DFT results

| formula | symmetry | expt. | method | remark | volume [A^3/atom] |
|---|---|---|---|---|---|
| orthorhombic ordered Zr2.5Ti0.5GaC | No. 38 | - | DFT-PBEsol | - | 16.8 |
| Bi2Te3-type In2Te3 | No. 166 | In2Te3 (F-43m): volume = 35.18 Å³/atom (diffraction) | r2SCAN+D3(BJ) | - | 30.9 |
| tetragonal ErSF | No. 129 | volume = 15.94 Å³/atom (diffraction) | DFT-PBEsol | not the ground state | 15.6 |
| monoclinic In2Al2BP5 | No. 8 | - | PET-OMat-S+D3(BJ) (machine-learned potential) | - | 20.0 |
| antifluorite Mg2C | - | - | BEEF-vdW | - | 13.6 |
| orthorhombic BiAlO3 | No. 62 | - | DFT-r2SCAN | - | 10.8 |
| orthorhombic La4CoBiSb | No. 38 | - | AM05 | - | 28.9 |
| monoclinic MoReS2Se2 | No. 6 | - | rev-vdW-DF2 | - | 19.0 |
| monoclinic ordered Ag2Al0.5Ga0.5BS4 | No. 5 | - | DFT-r2SCAN | - | 18.7 |
| Mo3WPt8 | Immm | - | PET-OMat-S (machine-learned potential) | - | 15.6 |
| Be2ZnCd2SSe4 | Cm | - | DFT-r2SCAN | - | 21.9 |
| tetragonal TaIr2Cu | No. 139 | - | PET-MAD-S 1.6 (machine-learned potential) | - | 14.6 |
| trigonal TlNO2 | No. 152 | - | DFT-PBEsol | - | 15.9 |
| trigonal AlSiO3 | No. 162 | - | SevenNet-l3i5 (machine-learned potential) | - | 11.3 |
| NaCl-type ScP | - | volume = 18.74 Å³/atom (diffraction) | r2SCAN-L | - | 18.7 |
| trigonal Ti4CuNiAl6 | No. 164 | - | DFT-r2SCAN | doubtful | 15.0 |
| monoclinic Pd3AuCu | No. 15 | - | DFT-r2SCAN | - | 14.9 |
| orthorhombic Pd2NiTe2 | No. 72 | - | DFT-PBEsol | - | 18.0 |
| tetragonal MgMnSi | No. 129 | - | DFT-r2SCAN | doubtful | 15.8 |
| orthorhombic HfTa3Si2 | No. 42 | - | DFT-r2SCAN | - | 16.5 |
| trigonal Cs2PtNiH6 | No. 164 | - | DFT-PBEsol | - | 16.5 |
| orthorhombic Co5NiCu10 | No. 38 | - | DFT-r2SCAN | - | 11.3 |
| monoclinic Hf3Ni2Si2Ge2 | No. 8 | - | PET-OMat-S (machine-learned potential) | - | 15.7 |
| monoclinic Sc4CrCuC4 | No. 8 | - | DFT-r2SCAN | - | 13.7 |
| monoclinic ordered Ga0.5Al0.5P0.25Sb0.25As0.5 | No. 6 | - | PET-OMat-S (machine-learned potential) | - | 24.4 |
| orthorhombic LaCu2Au | No. 63 | - | r2SCAN+SOC | - | 20.2 |
| tetragonal Y2MnAsO8 | No. 119 | - | PET-OMat-S (machine-learned potential) | - | 13.5 |
| monoclinic ordered ZnSiP0.5Sb0.5As | No. 5 | - | PBEsol+D3(BJ) | - | 21.7 |
| orthorhombic Mg5Zr2Ta2 | No. 71 | - | PET-OMAD-S (machine-learned potential) | - | 20.9 |
| CoAg3Al3 | R3m | - | MACE-MPA-0 (machine-learned potential) | - | 15.8 |
| orthorhombic Nb3Co4Ge4 | No. 71 | - | MACE-MPA-0 (machine-learned potential) | - | 14.1 |
| orthorhombic ordered Cs0.5K0.5MgSb0.5As0.5 | No. 44 | - | AM05 | - | 32.5 |